| formula | space group | functional | V/N [Å^3/atom] | expt. |
|---|---|---|---|---|
| YBi2O4Cl | P4/mmm | r²SCANh | 16.6 | volume 16.46 Å³/atom (diffraction) |
| HoMn2Si2 | I4/mmm | r2SCAN | 15.6 | volume 15.93 Å³/atom (diffraction) |
| Ba2Mn3As4 | Amm2 | r2SCAN | 24.6 | - |
| Sc2CoRh | Fm-3m | r2SCAN | 16.1 | - |
| CeNi2Al3 | P6/mmm | r2SCAN | 16.1 | - |
| α-zirconium nitride bromide | - | r2SCAN | 22.4 | volume 21.37 Å³/atom (diffraction) |
| Sr2SiP4 | I-42d | r2SCAN | 23.9 | - |
| RbAuTe | Pmma | PBE | 41.7 | volume 36.20 Å³/atom (diffraction) |
| Li2InGaTe4 | I-4 | HSEsol | 30.6 | - |
| AlB2AsO6 | C2 | r2SCAN | 12.7 | - |
| BaTi2P2 | I4/mmm | r2SCAN | 22.2 | - |
| LiMgPtP | F-43m | r2SCAN | 14.2 | - |
| K2MgH4 | I4/mmm | r2SCAN | 15.5 | volume 15.82 Å³/atom (diffraction) |
| Li2Be(CO3)2 | C2 | PBE0 | 9.5 | - |
| Eu2AlSiO6 | C2 | r2SCAN | 13.7 | - |
| LiBaAgS2 | P4_2/mmc | r2SCAN | 21.7 | - |